First-principles data

compound & space group & case & method & remark & highest phonon wavenumber at q = 0 (without LO–TO splitting) [cm-1] & measured \\
\hline
Ga3InTeSe3 & No. 156 & -1.5% isotropic strain within the (0001) plane & PBE+D3(BJ) & without LO-TO splitting & 302 & - \\
HgIn & R-3m & - & DFT (r2SCAN) & doubtful: the k-mesh, or the interpolation on it, may be too coarse; without LO-TO splitting & 122 & - \\
In2SeS & No. 160 & - & PBE+D3(BJ) & without LO-TO splitting & 261 & - \\
Al2GaSb3 & No. 156 & +2.4% [0001] uniaxial strain, lateral dimensions fixed & PET-OMAD-S (machine-learned potential) & without LO-TO splitting & 307 & - \\
PbCs4CTe & No. 160 & - & PET-OMat-S+D3(BJ) (machine-learned potential) & without LO-TO splitting & 627 & - \\
ZrGeSi2O8 & No. 5 & - & rigid-ion Morse (force field) & without LO-TO splitting & 1051 & - \\
NiZr3Si4 & No. 6 & - & SevenNet-0 (machine-learned potential) & without LO-TO splitting & 427 & - \\
CuRhAs & P-62m & - & PET-OMat-S (machine-learned potential) & without LO-TO splitting & 246 & - \\
hexagonal MgCsCl3 & - & -4.5% isotropic strain within the (0001) plane & DFT (PBE) & without LO-TO splitting & 367 & - \\
YNaSi2O6 & No. 123 & - & SevenNet-l3i5 (machine-learned potential) & without LO-TO splitting & 879 & - \\
WNbTe4 & - & two-dimensional structure & DFT (PBE) & without LO-TO splitting & 260 & - \\
VSrSb2 & No. 139 & - & PET-OMat-S (machine-learned potential) & not the ground state; without LO-TO splitting & 235 & - \\
WO3 & Pm-3m & - & DFT (r2SCAN) & without LO-TO splitting & 566 & - \\
GeSi3 & No. 115 & +2.4% isotropic strain within the (100) plane & PET-OMAD-S (machine-learned potential) & without LO-TO splitting & 469 & Si0.75Ge0.25 (diamond-type random alloy, Fd-3m): highest zone-centre phonon 502 cm⁻¹ (film, 300 K, Raman scattering) \\
WHfO5 & No. 31 & - & DFT (PBE) & without LO-TO splitting & 951 & - \\
cubic perovskite TiSrO3 & - & - & PET-OMat-S+D3(BJ) (machine-learned potential) & without LO-TO splitting & 530 & highest zone-centre phonon 546 cm⁻¹ (cubic perovskite, earlier experimental reports) \\